Computed values

Within DFT (r2SCAN), zeta′-Au5Sn is found to have a volume of 18.4 Å³ per atom. As measured, it has a volume of 17.88 Å³/atom (diffraction). Ti6Sc2N in P-3m1 was studied in PET-OMAD-S (machine-learned potential) (remark: without LO-TO splitting), where its top zone-centre optical mode equals 555 1/cm. Within DFT (PBEsol), Ta2Mo5Co in Pmmm is found to have a magnetic moment of 0.18 μB per atom. Sc2RuNi in Fm-3m was studied in DFT-LDA, where its DOS within ~0.2 eV of E_F equals 0.453 states/eV per atom and its mean magnitude of the group velocity on the Fermi surface equals 4.223 10⁵ m/s.